First-principles data

AgCuHgGeSe4 in I-4 by DFT-HSE06 -> computed largest eigenvalue gap in the neighborhood of the Fermi level 0.398 eV, computed HOMO-LUMO gap 0.398 eV
InGaZnO4 in R3m, rhombohedral, Li substituting for Ga, 1 out of 7 by DFT-PBEsol -> computed largest eigenvalue gap in the neighborhood of the Fermi level 1.388 eV, computed HOMO-LUMO gap 0.000 eV [experimental value: undoped InGaZnO4 (R-3m): band gap = 3.5 eV (single crystal)]
BeHgGeSe4 in I-4, tetragonal, B substituting for Ge, 1 out of 5 by MS1 -> computed largest eigenvalue gap in the neighborhood of the Fermi level 1.210 eV, computed HOMO-LUMO gap 0.000 eV
Ga2Se2Te in I41md, tetragonal by DFT-HSE06 -> computed largest eigenvalue gap in the neighborhood of the Fermi level 2.640 eV, computed HOMO-LUMO gap 2.640 eV
2H-ScCuO2, Sr substituting for Sc, 1 out of 8 by DFT-HSE06 (remark: doubtful: a hybrid seldom loses a moment, so this one has probably kept a false state from its start) -> computed largest eigenvalue gap in the neighborhood of the Fermi level 3.239 eV, computed HOMO-LUMO gap 0.000 eV, net μ_spin per cell 0.000 μ_B, max. atomic spin moment m_s 0.000 μ_B [experimental value: undoped ScCuO2 (phase not stated): optical gap = 3.3 eV]
CuAlSeTe in I212121, orthorhombic, S substituting for Se, 1 out of 8 by DFT-HSE06 -> computed largest eigenvalue gap in the neighborhood of the Fermi level 1.828 eV, computed HOMO-LUMO gap 1.828 eV
RbScSe2O6 in P63mc, hexagonal, F substituting for O (4-fold site), 1 out of 24 by DFT-HSE06 -> computed largest eigenvalue gap in the neighborhood of the Fermi level 2.052 eV, computed HOMO-LUMO gap 2.052 eV, net μ_spin per cell 1 μ_B [experimental value: undoped RbScSe2O6 (P63mc): optical gap = 4.9 eV (298 K, UV-vis diffuse reflectance)]
CaHfO3 in Imma, neutral Hf vacancy, 30-atom cell by DFT-HSE06 -> computed largest eigenvalue gap in the neighborhood of the Fermi level 3.703 eV, computed HOMO-LUMO gap 0.000 eV, net μ_spin per cell 4 μ_B, max. atomic spin moment m_s 0.573 μ_B
Sn3Si13 in Cm, neutral Sn-on-Si antisite (site 3 of 13), 48-atom cell by DFT-HSE06 -> computed largest eigenvalue gap in the neighborhood of the Fermi level 0.484 eV, computed HOMO-LUMO gap 0.484 eV
RuAsTe in P-1, triclinic by optB88-vdW -> computed largest eigenvalue gap in the neighborhood of the Fermi level 0.874 eV, computed HOMO-LUMO gap 0.874 eV
Mg2Cd3HgTe6 in P-4m2, tetragonal, Be substituting for Mg, 1 out of 8 by DD-r²SCANH -> computed largest eigenvalue gap in the neighborhood of the Fermi level 1.849 eV, computed HOMO-LUMO gap 1.849 eV
Tl2HgSiSe4 in I-42m, tetragonal, neutral H at an interstitial site, 32-site supercell by DFT-PBEsol -> computed largest eigenvalue gap in the neighborhood of the Fermi level 0.687 eV, computed HOMO-LUMO gap 0.000 eV